DFT results

crystal  space group  case  method  calculated E_gap [eV]  observed
Ni3TeO6  R3  -  r2SCANh  3.08  optical gap = 2.6 eV (roughly, the onset of strong interband transitions, at 4.2 and 300 K, from optical transmittance, on a single crystal)
Li4GeO4  Cmcm  -  HSE06  6.19  -
Cs2HfTe6  R32  -  HSE06  1.42  -
BeTi2O3  Amm2  without spin polarization  r2SCAN+U  0.00  -
LiLa2H4  I4/mmm  -  r2SCAN  0.00  -
MoI3  P63/mcm  -  r2SCAN+U  2.22  -
Y2S3  Fddd  -  HSE06  2.72  Y2S3 (monoclinic, P21/m): band gap = 2.58 eV
Cr8NiZn  P4mm  without spin polarization  PBE  0.00  -
Zr2Al3C4  P63/mmc  -  r2SCAN  0.00  -
GdFeNi4  P-6m2  -  r2SCAN  0.00  -
Th3Ni4Sb4  I-42m  -  HSE06  0.57  -
LiPbH3  Pm-3m  -  HSE06  0.09  -
Pb3TiO5  P1  -  r2SCAN+rVV10  2.95  -
tetragonal LaOF  -  start: r²SCAN  GW (G0W0 from r2SCAN)  7.50  -
CsCu3S2  P-3m1  -  DD-r2SCANH with spin-orbit coupling  3.18  -
Ba8Ta3V3O23  R3m  -  r2SCAN  3.05  -
Li2TcCl6  Cmmm  -  r2SCAN+rVV10  0.00  -
Cs2KCrCl6  Fm-3m  -  r2SCAN+U  3.05  -
LiNi2AlO4  Cmmm  -  PBE+U  3.59  -
CaFeB  P4/nmm  -  r2SCAN+rVV10  0.00  -
MgCdSn  F-43m  -  HSE06  0.00  -
AlB4O6N  P63mc  -  HSE06  9.66  -
KNaSi8  P3m1  -  r2SCAN+rVV10  0.00  -
RbNaO2  Pmmn  -  HSE06  4.10  -